First-principles data

Calculations on the calcium nickel vanadium oxide Ca2NiVO6 (#225) with r²SCAN yield a net moment of 0.1 μB per atom.

With HSE06@PBE, we obtain for the lead bismuth tantalum oxide Pb2BiTaO6 (#148) a calculated band gap of 2.9 eV.

With PW91, we obtain for ordered Co2Hf0.5Zr0.5Si2 (#65) (remark: doubtful: it includes the strain energy of another functional's geometry) an energy of formation of -0.7 eV per atom.

Calculations on CaFe4Sb12 skutterudite with RPBE yield a net moment of 0.1 μB per atom.

With PET-OMAD-S+D3(BJ) (machine-learned potential), we obtain for ordered ScGa0.5Al0.5S3 (#146) (under uniaxial strain of -2% in the [0001] direction) an energy relative to the unstrained cell of 1.791 meV/atom and a uniaxial stress, positive in tension of -1.526 GPa.

With HSEsol, we obtain for cubic perovskite PbSnO3 a calculated band gap of 2.6 eV. Measurements on PbSnO3 (Fd-3m) find a band gap of 2.8 eV (powder, UV-vis diffuse reflectance).

With RPBE, we obtain for GeTeO4 (#65) a calculated band gap of 0.5 eV.

Calculations on SnReSe4 (P-3m1) (at 1 GPa) with rev-vdW-DF2 yield a change in volume of -2.461 %.

With rVV10, we obtain for ordered Sb2Se0.5Te2.5 (#8) (remark: doubtful: it includes the strain energy of another functional's geometry) an energy of formation of -0.1 eV per atom.

Calculations on ordered SnS0.5Se0.5 (#31) (under uniaxial strain of +1% in the [001] direction) with rev-vdW-DF2 yield a lattice constant a of 4.097 Å, a lattice constant b of 11.50 Å, a lattice constant c of 4.440 Å, a density of 5.532 g/cm³, a mean distance to the nearest neighbour of 2.715 Å and a shortest distance from S to its first shell of neighbours of 2.640 Å.

Calculations on ordered CdSe0.5Te0.5 (#156) with PBEsol yield a shear modulus (Hill average) of 14.34 GPa, a Young's modulus (Hill average) of 39.01 GPa, an elastic constant C11 of 66.55 GPa, an elastic constant C12 of 38.64 GPa and an elastic constant C13 of 32.59 GPa.

With PET-OMAD-S (machine-learned potential), we obtain for B5P3As2 (#160) (under uniaxial strain of +3% in the [0001] direction) an energy relative to the unstrained cell of 11.11 meV/atom and a uniaxial stress, positive in tension of 9.331 GPa.

Calculations on InTlBi2 intermetallic (#156) (at 6 GPa) with WC yield a density of states within about 0.2 eV of the Fermi level of 0.099 states/eV per atom.

Calculations on Co5AgNi4 (P3m1) with PBEsol yield an energy of formation of 0.1 eV per atom.

With PBE, we obtain for Sr4Pb3 (I-43d) a density of 5.931 g/cm³, a mean distance to the nearest neighbour of 3.455 Å, a lattice constant a of 10.29 Å and a mean distance from the Pb site to its 8 nearest neighbours of 3.563 Å.

With PBE+D3(BJ), we obtain for LiBSeTe (Pmm2) a density of states within about 0.2 eV of the Fermi level of 0.159 states/eV per atom and a mean Fermi velocity of 3.682 10⁵ m/s.